First-principles data

HfPt2 (I4/mmm) was studied in RPA@r2SCAN, where its formation energy equals -1.07 eV per atom.
3R-GaSe (+1.6% strain applied along the [11-20] axis) was studied in rVV10, where its calculated band gap equals 0.18 eV. In the lab, unstrained GaSe (R3m) shows a band gap of 2.1 eV (Photoluminescence).
Within r²SCAN, tetragonal BaMgPt2Si (I-4m2, no. 119) is found to have a resistivity times mean free path, ρλ (along c) of 26.41 10⁻¹⁶ Ω m².
orthorhombic B4NP2As (Pmm2, no. 25) was studied in TM, where its volume equals 10.5 Å³ per atom.
trigonal MgZrTeO6 (P312, no. 149) was studied in PBEsol, where its lowest optical phonon at the zone centre (negative if imaginary) equals 42.89 cm⁻¹.
Within HSE06+BSE, gamma-TeO2 (P2_12_12_1, no. 19) (applied [010]–[001] shear of +1.5%) is found to have a refractive index at 589 nm with excitons of 2.414. In the lab, unstrained TeO2 (P41212) shows a refractive index of 2.35.
Within r2SCAN+rVV10, tetragonal Sr2RuCuSi2 (P-4m2, no. 115) is found to have a density of states within about 0.2 eV of the Fermi level of 0.493 states/eV per atom.
tetragonal V2Pt3Zn (P4/mmm, no. 123) (+0.75% strain applied along the [001] axis) was studied in r²SCAN, where its density of states within about 0.2 eV of the Fermi level equals 0.567 states/eV per atom, its energy relative to the unstrained cell equals 0.647 meV/atom and its uniaxial stress, positive in tension equals 1.968 GPa.